First-principles data

## ordered SnS0.5Se0.5, 2D sheet
HSE06 results
theoretical band gap: 1.36 eV

## Ag2CO3 (space group C2/m, #12), pressure: 2.5 GPa
PBE results
theoretical band gap: 0.33 eV
experiment: Ag2CO3 (monoclinic, P21/m) at ambient pressure: band gap = 2.5 eV

## WNbS4 (space group Cm, #8), +1% isotropic strain within the (100) plane
PBE+D3(BJ) results
theoretical band gap: 0.00 eV

## ordered Zr0.5Ti0.5O2 (space group Cmmm, #65), [100]–[001] shear strain: +1.5%
HSE06 results
theoretical band gap: 3.60 eV
experiment: unstrained Zr0.5Ti0.5O2 (alloy, Pbcn): band gap = 3.65 eV (diffuse reflectance at room temperature)

## AlIn2N3 (space group Cmc2_1, #36), +0.75% isotropic strain within the (100) plane
HSE06@PBE results
theoretical band gap: 1.64 eV

## VHfO4 (space group P-4m2, #115), pressure: 20 GPa
rSCAN results
theoretical band gap: 0.00 eV

## ordered AlSb0.25As0.75 (space group P-43m, #215), +1.5% isotropic strain within the (001) plane
HSE06@PBE results
theoretical band gap: 1.23 eV

## ReMo3S8 (space group P-6m2, #187), pressure: 0.5 GPa
PBE+D3(BJ) results
theoretical band gap: 0.00 eV

## h-BN
non-SCC DFTB+LJ (tight binding) results
theoretical band gap: 3.40 eV
experiment: band gap = 6.0 eV (hexagonal (α-BN), approximate)

## K3SI (space group R3, #146)
HSE06@PBE results
theoretical band gap: 2.71 eV

## HfTi3O8 (space group C2/m)
GLLB-SC results
theoretical band gap: 3.90 eV

## Al5Pt3Co2 (space group Cmmm, #65)
PBE results
theoretical band gap: 0.00 eV

## Ga4ZnHgS8 (space group C2, #5), pressure: 3 GPa
HSE06@PBE results
theoretical band gap: 2.75 eV

## Mo3MnP4 (space group P-6m2, #187)
PBEsol results
theoretical band gap: 0.00 eV

## SnNi2Au (space group P-6m2, #187), using the AuCu2Sn cell parameters
PW91 results
theoretical band gap: 0.00 eV

## Mg2PCl (space group R3m)
HSE06@PBE results
theoretical band gap: 1.06 eV

## Ru5Nb4Ti (space group P4/mmm, #123), [001]–[100] shear strain: +1.8%
rSCAN results
theoretical band gap: 0.00 eV

## ZnGePAs (space group R3m, #160), +1% isotropic strain within the (0001) plane
LDA results
theoretical band gap: 0.00 eV

## Te-I
HSE06@PBE results
theoretical band gap: 0.55 eV
experiment: band gap = 0.33 eV

## CuPt-ordered Ga2PAs (space group R3m)
PBE+D3+SOC results
theoretical band gap: 0.68 eV
experiment: Ga2PAs (alloy, F-43m): band gap = 2.0 eV (300 K)

## AlScCu2O4 (space group P2/m, #10)
PBEsol results
theoretical band gap: 2.02 eV

## Nb2HfCN2 (space group Imm2, #44), uniaxially strained by -2.4% along [010]
PBE results
theoretical band gap: 0.00 eV

## BaPbZr2O6 (space group Pmm2), +1% uniaxial strain along [001]
PBE0@PBE results
theoretical band gap: 5.59 eV

## Au3RbS2 (space group C2/m, #12), uniaxially strained by -1.5% along [010]
RPBE results
theoretical band gap: 1.64 eV

## AlGa2As3 (space group I-4m2, #119)
LDA results
theoretical band gap: 0.86 eV

## VInSr2O6 (space group Fm-3m, #225), [110]–[001] shear strain: +0.75%
r2SCAN results
theoretical band gap: 1.96 eV

## HfSi3O8 (space group P2, #3), under biaxial strain of +1.5% in the (001) plane, other dimensions fixed
PBE results
theoretical band gap: 4.41 eV

## ordered CoSe0.5S0.5 (space group P-6m2, #187)
HSE03 results
theoretical band gap: 0.00 eV

## Ni3Pd (space group Cmmm, #65)
revPBE results
theoretical band gap: 0.00 eV

## Hg5CdTe6 (space group P31m, #157), [1-100]–[0001] shear strain: +1.5%
AM05 results
theoretical band gap: 0.00 eV

## ordered Sn0.25Si0.75 (space group P-4m2, #115), uniaxially strained by +2.25% along [110]
r2SCAN results
theoretical band gap: 0.37 eV

## SnCdCu2Te4 (space group I-42m, #121), +2.4% isotropic strain within the (001) plane
r2SCAN results
remark: doubtful: so small a gap may close between the k-points
theoretical band gap: 0.09 eV